{"formula": "hafnium tantalum niobium silicide (HfTaNbSi6)", "sg": "P2, no. 3", "xc": "GGA-PBEsol", "mean distance from the Nb site to its 10 nearest neighbours [Å]": 2.715}
{"formula": "ordered Cd0.8Hg0.2Se", "sg": "I-4m2, no. 119", "xc": "HSE06 hybrid DFT", "calculated band gap [eV]": 1.11}
{"formula": "CoCu", "sg": "P-6m2", "xc": "GGA-PBE", "net moment [μB per atom]": 0.79}
{"formula": "platinum palladium silicide (PtPdSi)", "sg": "F-43m, no. 216", "case": "(001) plane strained biaxially by +1.5%", "xc": "BLYP", "remark": "doubtful", "energy relative to the unstrained cell [meV/atom]": 1.643}
{"formula": "lead dibromide", "case": "2D sheet", "xc": "HSE06@PBE", "calculated smallest direct gap [eV]": 4.020}
{"formula": "ordered SnS0.25Se0.25Te0.5", "sg": "P2/m, no. 10", "case": "(001) plane strained biaxially by +3%", "xc": "PET-OMAD-S (machine-learned potential)", "energy relative to the unstrained cell [meV/atom]": 8.640, "mean in-plane stress, positive in tension [GPa]": 1.591}
{"formula": "ordered CdS0.5Se0.5", "sg": "P3m1, no. 156", "xc": "DFT-LDA", "elastic constant C33 [GPa]": 103.4, "elastic constant C44 [GPa]": 12.46}
{"formula": "Mg3B2VO8", "sg": "Pmc21", "xc": "PBE+U", "energy of formation [eV per atom]": -2.93}
{"formula": "CSi3O8", "sg": "P3m1, no. 156", "xc": "SevenNet-l3i5 (machine-learned potential)", "energy of formation [eV per atom]": -2.19}
{"formula": "ordered Y3Sc0.5In0.5N4", "sg": "C2/m, no. 12", "case": "+1.2% [001] uniaxial strain", "xc": "PET-MAD-S 1.6 (machine-learned potential)", "energy relative to the unstrained cell [meV/atom]": 1.697, "uniaxial stress, positive in tension [GPa]": 3.141}
{"formula": "indium gallium antimonide (In2GaSb3)", "sg": "Imm2, no. 44", "xc": "r2SCAN meta-GGA", "elastic Debye temperature [K]": 220.5}
{"formula": "HgBa2CuO4", "sg": "P4/mmm", "xc": "PBE+D3", "volume [Å³ per atom]": 19.0}
{"formula": "tin(IV) sulfide", "case": "2D sheet, cell parameters taken from WS2", "xc": "rev-vdW-DF2", "calculated band gap [eV]": 0.00}
{"formula": "InSbTe3", "sg": "C2, no. 5", "case": "cell parameters taken from BiSbTe3", "xc": "GGA-PBE", "density of states within about 0.2 eV of the Fermi level [states/eV per atom]": 0.261}
{"formula": "intermetallic TiNbRh4Al2", "sg": "Pmm2, no. 25", "xc": "PET-OMat-S (machine-learned potential)", "volume [Å³ per atom]": 14.9}
{"formula": "Al5BP6", "sg": "P3m1, no. 156", "xc": "GGA-PBEsol", "volume [Å³ per atom]": 19.0}
{"formula": "calcite-type gallium borate", "sg": "R-3c, no. 167", "case": "(0001) plane strained biaxially by +1.5%", "xc": "GGA-PBE", "calculated smallest direct gap [eV]": 3.495}
{"formula": "platinum lead silicide (Pt6PbSi2)", "sg": "P-6, no. 174", "case": "cell parameters taken from Pt6GeSi2", "xc": "GGA-PBE", "density of states within about 0.2 eV of the Fermi level [states/eV per atom]": 0.177}
{"formula": "zirconium germanate", "sg": "P-4m2, no. 115", "case": "external pressure of 3 GPa", "xc": "HSE06@PBE", "calculated smallest direct gap [eV]": 2.612}
{"formula": "SiGe", "sg": "R-3m", "case": "+1.5% uniaxial strain along [0001]", "xc": "GFN1-xTB (tight binding)", "volume [Å³ per atom]": 23.4}
{"formula": "intermetallic TiRu", "sg": "P4/nmm, no. 129", "xc": "GGA-PBEsol", "remark": "without LO-TO splitting", "top optical phonon [cm⁻¹]": 310}
{"formula": "ilmenite-type magnesium metasilicate", "case": "(0001) biaxial strain, ε_∥ = +3%, ε_⊥ = 0", "xc": "MACE-MPA-0 (machine-learned potential)", "lowest optical phonon at the zone centre (negative if imaginary) [cm⁻¹]": 243.3}
{"formula": "bcc iron", "xc": "GGA-PBEsol", "volume [Å³ per atom]": 11.0, "experimental value": "volume 11.78 Å³/atom (298 K, diffraction)"}
{"formula": "PdLi2P2O7", "sg": "Imma, no. 74", "case": "+2.25% [100] uniaxial strain", "xc": "PET-OMAD-S (machine-learned potential)", "volume [Å³ per atom]": 12.7, "experimental value": "unstrained PdLi2P2O7 (Imma): volume 11.42 Å³/atom (diffraction)"}
{"formula": "Cd3F2Br2Cl2", "sg": "Fmmm, no. 69", "case": "+0.5% [001] uniaxial strain", "xc": "GGA-PBE", "remark": "doubtful", "hole mass (harmonic mean over directions) [m_e]": 2.916}
{"formula": "HgCd2S2Se", "sg": "Cm, no. 8", "xc": "DFT-LDA", "lattice constant a [Å]": 13.73, "lattice constant b [Å]": 4.146, "lattice constant c [Å]": 5.849, "density [g/cm³]": 6.266, "mean distance to the nearest neighbour [Å]": 2.513, "β of the conventional cell [°]": 115.2}
{"formula": "ordered Ga0.8Al0.2As0.8Sb0.2", "sg": "Imm2, no. 44", "case": "-3.6% [001] uniaxial strain", "xc": "GGA-PBEsol", "volume [Å³ per atom]": 24.1}
{"formula": "wurtzite silicon carbide", "case": "input structure: wurtzite (B4)", "xc": "r²SCAN+D3(BJ)", "energy relative to the Imm2 structure [meV/atom]": -759.6}
{"formula": "strontium palladium oxide (Sr2PdO3)", "sg": "Immm, no. 71", "case": "(001) biaxial strain, ε_∥ = +3.6%, ε_⊥ = 0", "xc": "PET-OMat-S (machine-learned potential)", "energy relative to the unstrained cell [meV/atom]": 26.07, "mean in-plane stress, positive in tension [GPa]": 6.733}
{"formula": "Ti4CoAl7", "sg": "Pmmm", "xc": "GGA-PBE", "remark": "not the ground state", "lattice constant a [Å]": 3.893, "lattice constant b [Å]": 3.981, "lattice constant c [Å]": 11.94, "density [g/cm³]": 3.943, "mean distance to the nearest neighbour [Å]": 2.721}
{"formula": "rubidium gallium vanadium fluoride (Rb4GaVF12)", "sg": "P-3m1, no. 164", "xc": "r²SCAN+D3(BJ)", "remark": "doubtful", "mean electronic relative permittivity": 2.328}
{"formula": "W2STe3", "sg": "P3m1", "xc": "rev-vdW-DF2", "volume [Å³ per atom]": 23.3}